First-principles data

With DFT-LDA, we obtain for HfScV2Al4Sb4 in C222 (1 + 1 superlattice) a formation energy from the elements of -0.18 eV/atom.
Calculations on cubic SrZrO3 in Pm-3m with B3LYP yield a calculated bandgap of 5.27 eV.
With PBE+D3(BJ), we obtain for monoclinic HfZrSe₂Te₂ in Cm (superlattice, 1/1 stacking) a calculated density of 7.081 g/cm³, an average nearest-neighbor distance ⟨d_NN⟩ of 2.735 Å, a cell length a of 14.22 Å, a unit-cell edge length b of 3.803 Å, a unit-cell parameter c of 6.591 Å and a β (conventional cell) of 116.0 °.
Calculations on orthorhombic ZrSnHf₂O₈ in Cmmm (superlattice, 2/2 stacking) with GGA-PBE yield a hole conductivity effective mass (directional harmonic mean) of 1.956 m₀.
Calculations on a sheet of molybdenum disulfide (bilayer, 180° twist, S on top of Mo) with optB86b-vdW yield an electron affinity (EA) of 4.39 eV.
Calculations on orthorhombic InGaNAs in Pmm2 with PBE+D3 (remark: doubtful: it includes the strain energy of another functional's geometry) yield a formation energy from the elements of 0.00 eV/atom.
With Tersoff (force field), we obtain for silicon a bulk modulus B of 98 GPa. When Si (Fd-3m) is measured, the bulk modulus is 97.83 GPa (single crystal, from elastic constants).
With SCAN, we obtain for a sheet of tantalum diselenide (bilayer, 180° twist, Se on top of Ta) a N(E) within ~0.2 eV of E_F of 0.774 states/eV per atom.
With DFT-LDA, we obtain for hexagonal Nb₃CN₂ in P6̄m2 a N(E) within ~0.4 eV of E_F of 0.376 states/eV per atom.
With GGA-PBE, we obtain for A15 Nb₃Sb a N(E) within ~0.4 eV of E_F of 0.606 states/eV per atom.
Calculations on chalcopyrite silver aluminum sulfide in I4̄2d with GGA-PBEsol yield a hole conductivity effective mass (directional harmonic mean) of 0.686 m₀.
Calculations on a sheet of BiSbSeTe₂ (parallel bilayer, Te-on-Se stacking) with r2SCAN+rVV10 (remark: doubtful) yield an electron affinity (EA) of 4.43 eV.
With rSCAN, we obtain for Ti2TaNbRu4 in P4/mmm (remark: doubtful) a N(E) within ~0.4 eV of E_F of 0.776 states/eV per atom.
With r²SCAN, we obtain for a sheet of antimony telluride a calculated bandgap of 0.96 eV.
With PET-OMat-S (machine-learned potential), we obtain for orthorhombic FeCoPtNi in Pmmm a bulk modulus B of 178 GPa.
With GGA-PBEsol, we obtain for rhombohedral Hf₂ZrSnH₈ in R3̄m (superlattice, 1/1 stacking) a formation energy from the elements of -0.32 eV/atom.
Calculations on orthorhombic In₂Al₂AsPSb₂ in Pmm2 (superlattice, 1/1 stacking) with DFT-LDA yield a calculated bandgap of 0.00 eV.
Calculations on a sheet of gallium selenide (bilayer, 180° twist, Se above a hollow site) with DFT-LDA yield an electron affinity (EA) of 4.40 eV.
With BLYP, we obtain for ZnInPS in R3m a volume of 25.3 Å3/atom.
Calculations on a sheet of InGaTe₂ (bilayer, 180° twist, Te on top of In) with PBE+D3 (remark: doubtful) yield an ionisation energy of 5.07 eV.
With GLLB-SC, we obtain for orthorhombic SrSeS in Cmmm (superlattice, 1/1 stacking) an electron effective mass of 0.74 m₀.
Calculations on monoclinic Si₄C₂SnGe in Pm (superlattice, 3/3 stacking) with GGA-PBE yield an average nearest-neighbor distance around Ge (CN = 3) of 2.108 Å and an average nearest-neighbor distance around Sn (CN = 3) of 2.224 Å.
With PET-OMat-S (machine-learned potential), we obtain for trigonal EuSrAg₂As₂ in P3̄m1 a volume of 24.8 Å3/atom.
With rSCAN, we obtain for tetragonal CoNiSi₄ in P4/mmm a calculated bandgap of 0.00 eV.
With GGA-PBEsol, we obtain for behierite (BTaO₄) (remark: doubtful) an electron effective mass of 3.66 m₀.
Calculations on a sheet of tungsten disulfide (bilayer, 180° twist, S on top of W) with LDA (VWN) yield a calculated bandgap of 1.29 eV.
Calculations on hexagonal Co₆AgIr in P6̄m2 (superlattice, 1/1 stacking) with GGA-PBE yield a N(E) within ~0.4 eV of E_F of 1.082 states/eV per atom, a near-E_F spin polarization of -47.90 % and a highest spin magnetic moment among all atomic sites of 1.734 μ_B.
With GGA-PBE, we obtain for tetragonal strontium titanate in P4mm a volume of 12.3 Å3/atom. Experiment gives SrTiO3 (Pm-3m) a volume of 11.85 Å³/atom (diffraction).
With PBE+D3(BJ), we obtain for a sheet of platinum diselenide (180°-twisted bilayer, Se-on-Se stacking) an electron affinity (EA) of 4.49 eV.
With PBE+D3(BJ), we obtain for a sheet of InGaSSe (two layers, parallel, Se over S) an ionisation energy of 5.84 eV.
With GGA-PBEsol, we obtain for MnP-type nickel germanide a formation energy from the elements of -0.32 eV/atom.
Calculations on monoclinic K₂CdPbPSb in Pc (superlattice, 2/2 stacking) with PBE+D3 yield a calculated bandgap of 0.17 eV.